tetragonal CsBe4As3 (No. 123) by PBEsol → volume per atom 18 Å3/atom
B1 CdTe, [001] axis strained uniaxially by -0.8% by HSE06 → volume per atom 28 Å3/atom; vs measured: unstrained CdTe (F-43m): volume = 34.01 Å³/atom (diffraction)
tetragonal double perovskite Sr2ZnWO6 by MACE-MPA-0 (machine-learned potential) → volume per atom 13 Å3/atom; vs measured: Sr2ZnWO6 (Fm-3m): volume = 12.59 Å³/atom (diffraction)
CuAu-ordered InGaP2 (P-4m2), -2.4% biaxial strain in the (001) plane by CHGNet 0.3.0 (machine-learned potential) → volume per atom 23 Å3/atom
orthorhombic NbCo6Ni5 (No. 65) by PBEsol → volume per atom 11 Å3/atom
orthorhombic NbGe (No. 71), [100] axis strained uniaxially by -0.75% by PBEsol → volume per atom 17 Å3/atom
orthorhombic Ti3In5 (No. 65) by MACE-MPA-0 (machine-learned potential) → volume per atom 20 Å3/atom
Sn2Ge3S2Se3 (R3m) by PBEsol (remark: doubtful: it relaxed to a cell whose proportions differ from the given one's by over 8%) → volume per atom 23 Å3/atom
monoclinic In3Ga5N7Sb (No. 6) by PET-OMat-S (machine-learned potential) → volume per atom 16 Å3/atom
Zr8Mo (I4/mmm) by r2SCAN → volume per atom 22 Å3/atom
tetragonal V3PdCu (No. 107), -3% equibiaxial strain in (001) by PET-OMat-S (machine-learned potential) → volume per atom 13 Å3/atom
trigonal LaLuO3 (No. 156), +1.6% equibiaxial strain in (11-20) by PET-OMat-S (machine-learned potential) → volume per atom 15 Å3/atom
Cu3ZnTe4 (P-43m) by r²SCAN+rVV10 → volume per atom 23 Å3/atom
Bi2RuTiO6 (C2/m), at 12 GPa by PBEsol → volume per atom 11 Å3/atom
HfNb2MoC4 (C2/m) by LDA → volume per atom 11 Å3/atom
rhombohedral SrMgPt4Sn2 (No. 166), [0001] axis strained uniaxially by +1.5% by r2SCAN → volume per atom 20 Å3/atom
tetragonal Hf3Ga2 (No. 127), +3% equibiaxial strain in (001) by HSE06 → volume per atom 19 Å3/atom
tetragonal CdHgSe2 (No. 122) by r2SCAN → volume per atom 29 Å3/atom
tetragonal AgInGa5 (No. 123), +2.4% equibiaxial strain in (110) by PBEsol → volume per atom 20 Å3/atom
monoclinic W2ZrS5Te (No. 8) by PET-MAD-S 1.6+D3(BJ) (machine-learned potential) → volume per atom 21 Å3/atom
rhombohedral Hg3Zn2Se5 (No. 160) by r2SCAN → volume per atom 27 Å3/atom
V2ReS6 (Cm) by rVV10 → volume per atom 18 Å3/atom
cubic NaTaO3 (Pm-3m) by HSE06 → volume per atom 12 Å3/atom; vs measured: volume = 12.15 Å³/atom (diffraction)
orthorhombic MnFe14Co (No. 65), [100] axis strained uniaxially by +1% by MEAM (force field) → volume per atom 12 Å3/atom
monoclinic PdNb2Te6 (No. 12), [010] axis strained uniaxially by -4.5% by rVV10 → volume per atom 28 Å3/atom
Co3Cu2 (R-3m) by EAM (force field) → volume per atom 11 Å3/atom
Pb3Zn2Se2Te3 (Immm) by r2SCAN → volume per atom 29 Å3/atom
tetragonal Ir4Ni5 (No. 139) by PBEsol → volume per atom 12 Å3/atom
rhombohedral Ru2RhNi2Ga5 (No. 166), [0001] axis strained uniaxially by +1% by r2SCAN → volume per atom 13 Å3/atom
orthorhombic TiPdGe (No. 62), pressurized to 20 GPa by r2SCAN → volume per atom 14 Å3/atom; vs measured: TiPdGe (P-62m) at ambient pressure: volume = 15.52 Å³/atom (293 K, diffraction)
orthorhombic VPd2 (No. 71), +1% equibiaxial strain in (010) by MEAM (force field) → volume per atom 15 Å3/atom; vs measured: unstrained VPd2 (Immm): volume = 14.18 Å³/atom (diffraction)
YTaN2O (P4mm), at 10 GPa by PBEsol → volume per atom 12 Å3/atom